ordered In0.5Ga0.5Te, two-dimensional crystal / GGA-PBEsol (remark: doubtful) / IP 5.38 eV
gallium phosphide (GaP), (110) face, 7.7 Å thick film / GGA-PBE / IP 5.42 eV [observed: ionisation energy 5.98 eV (single crystal, (110) face, 1x1 surface)]
CdI2-type MgI2 (P-3m1), sheet, 1 layer / DFT-LDA / IP 6.61 eV
orthorhombic ordered Si0.5Ge0.5 (010) surface (Ama2), H-passivated thin film, t = 11.1 Å / GGA-PBEsol / IP 4.75 eV
4H-gallium selenide, two-dimensional crystal, 1-layer slab / PBE0@PBE / IP 6.62 eV [observed: GaSe (P-6m2): ionisation energy 5.4 eV (ultraviolet photoemission in ultrahigh vacuum)]
monoclinic TaNbO5 (010) surface (P2_1/m), 9.6 Å thick film / GGA-PBE / IP 6.13 eV
CdZnTe2 (P3m1), (11-20) surface, 6.6 Å film / r2SCAN meta-GGA / IP 5.70 eV
tetragonal CuBiOTe (100) surface (P4/nmm), 8.0 Å thick film / PBE+D3(BJ) / IP 3.71 eV
layered hexagonal aluminum nitride (10-10) surface (P6_3/mmc), 8.6 Å thick film / GGA-PBEsol / IP 4.85 eV [observed: AlN (P63mc): ionisation energy 9.5 eV (air-exposed epitaxial film, unchanged after sputter and anneal, synchrotron ARUPS)]
4H-zinc sulfide (10-10) surface, 16.7 Å thick film / HSE06@PBE / IP 6.65 eV [observed: ZnS (phase not stated): ionisation energy 7.5 eV (photothreshold)]
hexagonal Rb3Bi (0001) surface (P6_3/mmc), 5.8 Å thick film / GGA-PBE / IP 2.16 eV
LiSbSe2, two-dimensional crystal, at an in-plane biaxial strain of +1% / vdW-DF-C09 / IP 4.81 eV
orthorhombic PbSnS2 (110) surface (Pmc2_1), 14.8 Å thick film / DFT-LDA / IP 5.04 eV
trigonal GaAlBAs3 (11-20) surface (P3m1), 3.8 Å thick film / GGA-PBE / IP 5.48 eV
orthorhombic ordered GeS0.5Se0.5 (Pmc2_1), two-dimensional crystal, number of layers: 2 / SCAN (remark: doubtful) / IP 4.78 eV [observed: GeS0.5Se0.5 (alloy, Pnma): ionisation energy 5.6 eV (XPS)]
rhombohedral GeSnSSe (11-20) surface (R3m), 8.0 Å thick film / DFT-LDA / IP 4.88 eV
1T-hafnium disulfide, two-dimensional crystal, number of layers: 2 / GGA-PBEsol / IP 6.39 eV
orthorhombic RuGeS (100) surface (Pmn2_1), 7.4 Å thick film / GGA-PBE / IP 4.53 eV
orthorhombic ordered Ge0.25Si0.75 (110) surface (Pmn2_1), H-passivated thin film, t = 10.4 Å / r2SCAN meta-GGA / IP 5.09 eV
chalcopyrite silver indium selenide (110) surface, 6.6 Å thick film / GGA-PBEsol / IP 5.64 eV
trigonal ordered In0.5Al0.5N (11-20) surface (P3m1), 8.3 Å thick film / HSE06@PBE / IP 6.12 eV
orthorhombic SnGe5 (010) surface (Imm2), H-passivated thin film, t = 6.2 Å / GGA-PBEsol / IP 4.33 eV
monoclinic SnGe2Se3 (010) surface (Cm), 4.0 Å thick film / DFT-LDA / IP 5.10 eV
monoclinic AlGa2B3N6 (010) surface (Cm), 8.6 Å thick film / r2SCAN meta-GGA (remark: doubtful: the cells may differ in a second way, such as a distortion that only some of them made, so their differences needn't come from the stated change) / IP 5.46 eV